First-principles data

GeHf2O6 (#21), (100)-plane biaxial strain: +1% by HSE06 hybrid DFT => calculated minimum vertical band gap 5.956 eV
cubic SrHfO3 (#221), pressurized to 9 GPa by PBE0@PBE => calculated minimum vertical band gap 6.578 eV; vs experiment: SrHfO3 (Pnma): band gap = 6.1 eV (film, spectroscopic ellipsometry)
MgCdZnO3 (#8) by HSE06@PBE => calculated minimum vertical band gap 2.425 eV
TaVO5 (P2/m), on the lattice of TaNbO5 by r2SCAN meta-GGA => calculated minimum vertical band gap 1.616 eV